DFT results

compound & symmetry & system & functional & remark & result & measured \\
\hline
ordered Ga0.5Al0.5Se0.5S0.5 & P3m1, No. 156 & neutral sulfur vacancy defect, 36-site supercell & HSE06+D3(BJ) & - & calculated largest E_g near the Fermi energy 1.351 eV; calculated gap between the highest occupied and lowest unoccupied levels 1.351 eV & - \\
Ag1 Ge1 In1 S4 & I-4, No. 82 & - & LDA & - & calculated largest E_g near the Fermi energy 1.310 eV; calculated gap between the highest occupied and lowest unoccupied levels 1.310 eV & - \\
Al2 Se5 & C2/m, No. 12 & - & sX-LDA & - & calculated largest E_g near the Fermi energy 1.770 eV; calculated gap between the highest occupied and lowest unoccupied levels 1.770 eV & - \\
ordered Ga0.2Al0.8N & I4/m, No. 87 & lead substitutional on gallium, 1 out of 4 & B3LYP & doubtful: the moment doesn't fit the electron count, so bands are partly filled on this k-mesh & calculated largest E_g near the Fermi energy 2.244 eV; calculated gap between the highest occupied and lowest unoccupied levels 0.000 eV; total magnetization of the cell 0.500 μ_B; largest on-site spin moment 0.162 μ_B & - \\
Al1 F1 O4 Se1 & P-1, No. 2 & - & HSE & - & calculated largest E_g near the Fermi energy 5.794 eV; calculated gap between the highest occupied and lowest unoccupied levels 5.794 eV & - \\
Ga4PAs3 & P-4m2 & neutral Ga-on-As antisite (site 2 of 2), 32-atom cell & HSE & - & calculated largest E_g near the Fermi energy 0.899 eV; calculated gap between the highest occupied and lowest unoccupied levels 0.000 eV & Ga4PAs3 (alloy, F-43m): band gap = 1.72 eV (film, photoluminescence) \\
ordered Mg0.25Cd0.5Hg0.25Te & I-4, No. 82 & phosphorus substitutional on tellurium, 1 out of 16 & r²SCAN & - & calculated largest E_g near the Fermi energy 1.169 eV; calculated gap between the highest occupied and lowest unoccupied levels 0.000 eV & - \\
ZnAl2O4 spinel & Fd-3m & H substituting for O, 1 in 16 & HSE & - & calculated largest E_g near the Fermi energy 5.967 eV; calculated gap between the highest occupied and lowest unoccupied levels 0.000 eV & - \\
Ag1 Cd1 La1 P2 & P3m1, No. 156 & - & BLYP+D3 & - & calculated largest E_g near the Fermi energy 0.813 eV; calculated gap between the highest occupied and lowest unoccupied levels 0.813 eV & - \\
B1 S4 Sr1 Y1 & P2_1/m, No. 11 & neutral antisite sulfur on the boron sublattice, 28-site supercell & HSE & doubtful & calculated largest E_g near the Fermi energy 1.195 eV & - \\
Br1 I1 Pb1 & Pnma, No. 62 & strontium substitutional on lead, 1 out of 8 & HSE & - & calculated largest E_g near the Fermi energy 3.577 eV; calculated gap between the highest occupied and lowest unoccupied levels 3.577 eV & - \\
Br3 In1 Zn1 & P1, No. 1 & - & TPSSh & - & calculated largest E_g near the Fermi energy 3.351 eV; calculated gap between the highest occupied and lowest unoccupied levels 3.351 eV & - \\